Computed values

Q: What does DFT-PBE give for Mo2Mn2Ni4P3 (Pmmn)?
A: The lattice constant a is 3.604 Å, the lattice constant b is 12.85 Å and the lattice constant c is 5.693 Å.

In experiments on Al3Fe (monoclinic, C2/m), the density is 3.95 g/cm³.
Task: estimate the DFT-PBE result for the Al-Fe compound Al3Fe (Pm-3m) (remark: doubtful).
Answer: lattice constant a 3.795 Å, density 4.155 g/cm³, mean distance to the nearest neighbour 2.684 Å, shortest distance from Fe to its first shell of neighbours 2.684 Å and longest distance from Fe to its first shell of neighbours 2.684 Å

Task: estimate the DFT-PBEsol result for C2 Si1 Zr1 (P63mc).
Answer: lattice constant a 3.286 Å, lattice constant c 11.24 Å, density 4.531 g/cm³, mean distance to the nearest neighbour 1.971 Å, shortest distance from Si to its first shell of neighbours 1.898 Å and longest distance from Si to its first shell of neighbours 1.977 Å

Q: What does DFT-PBE give for O1 Sr2 Te1 (R-3m)?
A: The lattice constant a is 4.153 Å, the lattice constant c is 21.33 Å, the density is 4.986 g/cm³ and the mean distance to the nearest neighbour is 2.889 Å.

Q: What does DFT (r2SCAN) give for the sodium lithium tin arsenide NaLiSn4As4 (P2/m) (+0.8% isotropic strain within the (001) plane)?
A: The lattice constant a is 7.025 Å, the lattice constant b is 4.030 Å, the lattice constant c is 9.180 Å, the density is 5.291 g/cm³, the mean distance to the nearest neighbour is 2.750 Å and the shortest distance from As to its first shell of neighbours is 2.689 Å.

When Al1 F3 H2 O2 Pb1 (P-1) is measured, a = 6.27, b = 6.821, c = 5.057 Å (X-ray diffraction, on the paper's own axes) and the density is 5.36 g/cm³ (artroeite, single crystal, specific gravity).
Q: What does DFT-PBE give for Al1 F3 H2 O2 Pb1 (P-1)?
A: The lattice constant a is 5.048 Å, the lattice constant b is 6.473 Å, the lattice constant c is 6.936 Å, the density is 5.197 g/cm³, the mean distance to the nearest neighbour is 1.491 Å and the shortest distance from O to its first shell of neighbours is 0.982 Å.

Q: What does DFT-PBEsol give for AuNiPdSn (P3m1) (-1% biaxial strain in the (11-20) plane)?
A: The lattice constant a is 3.977 Å, the lattice constant c is 5.080 Å, the density is 11.33 g/cm³, the mean distance to the nearest neighbour is 2.501 Å, the shortest distance from Au to its first shell of neighbours is 2.509 Å and the longest distance from Au to its first shell of neighbours is 2.836 Å.

Q: What does PBE+D3(BJ) give for In4 S2 Se1 Te1 (P3m1) (-3% isotropic strain within the (0001) plane)?
A: The lattice constant a is 3.916 Å, the lattice constant c is 16.90 Å, the density is 5.400 g/cm³, the mean distance to the nearest neighbour is 2.625 Å, the shortest distance from S to its first shell of neighbours is 2.546 Å and the longest distance from S to its first shell of neighbours is 2.548 Å.

Task: estimate the DFT-PBEsol result for As1 Ga1 In1 N1 (P3m1).
Answer: lattice constant a 3.755 Å, lattice constant c 18.53 Å, density 6.023 g/cm³, mean distance to the nearest neighbour 2.199 Å, shortest distance from Ga to its first shell of neighbours 1.924 Å and longest distance from Ga to its first shell of neighbours 2.438 Å

Task: estimate the DFT-PBEsol result for the lanthanum scandium nitride LaSc2N3 (P-3m1).
Answer: lattice constant a 3.321 Å, lattice constant c 8.299 Å, density 5.675 g/cm³ and mean distance to the nearest neighbour 2.330 Å

Q: What does DFT (r2SCAN) give for the yttrium indium gallium nitride YInGa6N8 (C2/m)?
A: The lattice constant a is 9.586 Å, the lattice constant b is 4.517 Å, the lattice constant c is 8.876 Å, the density is 7.153 g/cm³, the mean distance to the nearest neighbour is 2.069 Å and the β of the conventional cell is 117.5 °.

Task: estimate the DFT (r2SCAN) result for Ag2CuGe (P3m1) (at 5 GPa).
Answer: lattice constant a 2.855 Å, lattice constant c 8.687 Å, density 9.526 g/cm³, mean distance to the nearest neighbour 2.640 Å and mean distance from the Ge site to its 12 nearest neighbours 2.769 Å

Task: estimate the DFT-PBE result for the calcium lanthanum mercury selenide CaLa4HgSe8 (I-4).
Answer: lattice constant a 8.991 Å, lattice constant c 9.301 Å, density 6.308 g/cm³ and mean distance to the nearest neighbour 2.954 Å

Task: estimate the DFT-PBEsol result for Sc2BiFeO6 (Cm).
Answer: lattice constant a 8.409 Å, lattice constant b 6.001 Å, lattice constant c 6.745 Å, density 4.398 g/cm³, mean distance to the nearest neighbour 1.934 Å and β of the conventional cell 90.20 °

In experiments on unstrained MgI2 (P-3m1), the density is 4.43 g/cm³ (observed density).
Task: estimate the PBE+D3(BJ) result for the magnesium iodide MgI2 (R-3m) (-1.6% isotropic strain within the (0001) plane).
Answer: lattice constant a 4.058 Å, lattice constant c 20.72 Å, density 4.688 g/cm³, mean distance to the nearest neighbour 2.895 Å, shortest distance from I to its first shell of neighbours 2.895 Å and longest distance from I to its first shell of neighbours 2.895 Å

Task: estimate the DFT (LDA) result for the magnesium cadmium oxide Mg4CdO5 (Immm).
Answer: lattice constant a 3.006 Å, lattice constant b 4.307 Å, lattice constant c 15.22 Å, density 4.880 g/cm³ and mean distance to the nearest neighbour 2.078 Å

As measured, unstrained SiC (3C, F-43m) has a = 4.36 Å (298 K). As measured, unstrained SiC (β (3C), F-43m) has a density of 3.21 g/cm³ (293 K).
Task: estimate the DFT-PBE result for β-SiC (+1.5% isotropic strain within the (111) plane).
Answer: lattice constant a 4.418 Å, density 3.090 g/cm³, mean distance to the nearest neighbour 1.898 Å, shortest distance from C to its first shell of neighbours 1.898 Å, longest distance from C to its first shell of neighbours 1.918 Å and strain normal to the (111) plane -0.287 %

Q: What does DFT-PBEsol give for Ge1 Pd1 Pt1 Si1 (Pmn21) (ε_[001] = -1%, uniaxial)?
A: The lattice constant a is 3.587 Å, the lattice constant b is 5.712 Å, the lattice constant c is 5.989 Å, the density is 10.88 g/cm³, the mean distance to the nearest neighbour is 2.448 Å and the shortest distance from Pd to its first shell of neighbours is 2.481 Å.

Task: estimate the DFT-PBEsol result for As1 B1 Ga1 N1 (Pmm2).
Answer: lattice constant a 2.585 Å, lattice constant b 3.485 Å, lattice constant c 5.946 Å, density 5.253 g/cm³ and mean distance to the nearest neighbour 1.822 Å

Task: estimate the DFT-PBE result for the Ba-Ni-Zn compound Ba4NiZn (F-43m).
Answer: lattice constant a 15.44 Å

Task: estimate the DFT (r2SCAN) result for the scandium indium aluminum nitride Sc2In3Al2N7 (R3m) (ε_[0001] = +0.5%, uniaxial).
Answer: lattice constant a 3.152 Å, lattice constant c 54.25 Å, density 6.259 g/cm³, mean distance to the nearest neighbour 2.199 Å, shortest distance from Al to its first shell of neighbours 2.127 Å and longest distance from Al to its first shell of neighbours 2.142 Å

Task: estimate the DFT (r2SCAN) result for the Mg-Ni-Cd-Zn compound Mg2NiCd2Zn (F222) (ε_[100] = -1%, uniaxial).
Answer: lattice constant a 5.296 Å, lattice constant b 8.705 Å, lattice constant c 18.45 Å, density 6.208 g/cm³, mean distance to the nearest neighbour 2.641 Å and shortest distance from Cd to its first shell of neighbours 2.693 Å

Q: What does DFT-PBE give for Ge3 Si5 Ti8 (Pm) (ε_[010] = +1%, uniaxial)?
A: The lattice constant a is 7.421 Å, the lattice constant b is 3.568 Å, the lattice constant c is 9.618 Å, the density is 4.927 g/cm³, the mean distance to the nearest neighbour is 2.596 Å and the shortest distance from Ti to its first shell of neighbours is 2.577 Å.

Task: estimate the DFT-PBEsol result for the barium titanium zirconium oxide Ba2TiZrO6 (P4/mmm) (at p = 12 GPa).
Answer: lattice constant a 4.021 Å, lattice constant c 7.976 Å, density 6.564 g/cm³, mean distance to the nearest neighbour 2.133 Å, shortest distance from Ba to its first shell of neighbours 2.781 Å and longest distance from Ba to its first shell of neighbours 2.884 Å

When ErAs (Fm-3m) is measured, a = 5.732 Å.
Q: What does DFT-PBEsol give for rocksalt ErAs (remark: not the ground state)?
A: The lattice constant a is 5.729 Å, the density is 8.556 g/cm³ and the mean distance to the nearest neighbour is 2.864 Å.

Q: What does DFT-PBEsol give for the tantalum niobium phosphide TaNbP2 (Pc) (-1.5% isotropic strain within the (001) plane)?
A: The lattice constant a is 4.620 Å, the lattice constant b is 4.620 Å, the lattice constant c is 6.175 Å, the density is 9.125 g/cm³, the mean distance to the nearest neighbour is 2.502 Å and the shortest distance from Nb to its first shell of neighbours is 2.503 Å.

Q: What does DFT-PBE give for the yttrium cobalt boride Y3CoB7 (Cmcm)?
A: The lattice constant a is 3.402 Å, the lattice constant b is 15.73 Å and the lattice constant c is 9.327 Å.

Q: What does DFT (r2SCAN) give for the Ni-Cu compound Ni2Cu3 (C2/m) (-3% isotropic strain within the (001) plane)?
A: The lattice constant a is 7.615 Å, the lattice constant b is 3.436 Å, the lattice constant c is 5.509 Å, the density is 9.554 g/cm³, the mean distance to the nearest neighbour is 2.417 Å and the shortest distance from Cu to its first shell of neighbours is 2.422 Å.

Task: estimate the PBE+D3(BJ) result for the hafnium zirconium chloride HfZrCl8 (P-1) (-1.2% isotropic strain within the (100) plane).
Answer: lattice constant a 6.382 Å, lattice constant b 7.308 Å, lattice constant c 11.83 Å, density 3.387 g/cm³, mean distance to the nearest neighbour 2.386 Å and shortest distance from Cl to its first shell of neighbours 2.309 Å

Task: estimate the PBE+U result for InMnO2 (Pna21).
Answer: lattice constant a 6.100 Å, lattice constant b 7.170 Å and lattice constant c 5.824 Å

Task: estimate the DFT-PBEsol result for the Mg-W compound MgW (Cmmm) (+1.5% isotropic strain within the (001) plane).
Answer: lattice constant a 3.394 Å, lattice constant b 4.296 Å, lattice constant c 4.668 Å, density 10.16 g/cm³, mean distance to the nearest neighbour 2.738 Å and shortest distance from Mg to its first shell of neighbours 2.738 Å

Task: estimate the DFT-PBE result for B1 C2 Hf3 (I4/mmm) (at p = 8 GPa).
Answer: lattice constant a 3.291 Å, lattice constant c 13.92 Å, density 12.56 g/cm³, mean distance to the nearest neighbour 2.282 Å, shortest distance from B to its first shell of neighbours 2.327 Å and longest distance from B to its first shell of neighbours 2.362 Å